First-principles data

cubic ScCu₄In (F4̄3m), uniaxial strain ∥ [001]: +1.6% | r2SCAN meta-GGA | calculated bandgap energy: 0.0 eV
NaCl-type ScS, +3.6% [110] uniaxial strain, lateral dimensions fixed | HSEsol | calculated bandgap energy: 0.0 eV; vs measured: unstrained ScS (Fm-3m): band gap 0 eV (a metal, no gap)
tetragonal InAu₂Al (P4/mmm) | AM05 | calculated bandgap energy: 0.0 eV
VZr2S6 (P-31m) | HSE12s (remark: doubtful: the run may have ended in a false, metastable or unconverged electronic or spin state) | calculated bandgap energy: 0.0 eV
orthorhombic Zr₂Hf₂CoIrSi₄ (C222) | HSE06 hybrid DFT | calculated bandgap energy: 0.0 eV
orthorhombic HfMoZrCN₂ (Cmcm), 8 GPa | PBEsol+DMFT | calculated bandgap energy: 0.0 eV
rhombohedral ScCuS₂ (R3m) | HSE06 hybrid DFT | calculated bandgap energy: 1.6 eV; vs measured: ScCuS2 (P3m1): band gap 2.05 eV (powder, diffuse reflection spectroscopy)
orthorhombic CrAl (Cmcm) | PBEsol+SOC | calculated bandgap energy: 0.0 eV